First-principles data

We ran SCAN on cubic InZnAu (F-43m, cubic) and found that its volume per atom is 20.3 A^3/atom.
When orthorhombic ordered Ga0.5Al0.5As0.75Sb0.25 (Cmm2, orthorhombic) is calculated with r²SCAN, the volume per atom is 24.4 A^3/atom.
When cubic FeHfBa2O6 (Fm-3m, cubic) is calculated with GGA-PBEsol (remark: doubtful), the volume per atom is 12.6 A^3/atom.
When tetragonal B4P2NSb (P-4m2, tetragonal) is calculated with HISS, the volume per atom is 11.3 A^3/atom.
When monoclinic CdSn2O2Cl2 (C2/m, monoclinic) is calculated with r2SCAN+rVV10, the volume per atom is 21.1 A^3/atom.
We ran DFT-LDA on MoAl5 (R-3c) and found that its volume per atom is 14.9 A^3/atom. Experimentally, MoAl5 (R-3c) has a volume of 15.47 Å³/atom (diffraction).
When V2BC (Amm2) is calculated with MACE-MPA-0 (machine-learned potential), the volume per atom is 8.7 A^3/atom.
We ran OFR2 on tetragonal Li2ScSb (P4/mmm, tetragonal) and found that its volume per atom is 19.6 A^3/atom.
When cubic SnNi2 (Fd-3m, cubic) is calculated with r²SCAN, the volume per atom is 13.7 A^3/atom.
We ran r²SCAN on monoclinic ordered CuIn0.5Ga0.5O2 (C2/m, monoclinic) and found that its volume per atom is 12.3 A^3/atom.
We ran rVV10 on trigonal Sn2ZrS4Se2 (P3m1, trigonal) and found that its volume per atom is 24.5 A^3/atom.
We ran rMS-RPBEl on orthorhombic HfS2 (Pca21, orthorhombic) and found that its volume per atom is 19.9 A^3/atom.
When CaCuSi3 (I4mm) is calculated with r2SCAN+SOC, the volume per atom is 16.8 A^3/atom.
We ran DFT-LDA on orthorhombic AlLaSe2 (Pmn21, orthorhombic) and found that its volume per atom is 23.1 A^3/atom.
We ran HSE06+D3(BJ) on InAlSe3 (C2/m) and found that its volume per atom is 25.3 A^3/atom.
We ran MACE-MPA-0 (machine-learned potential) on AlV2C MAX phase (P63/mmc, hexagonal) and found that its volume per atom is 12.1 A^3/atom.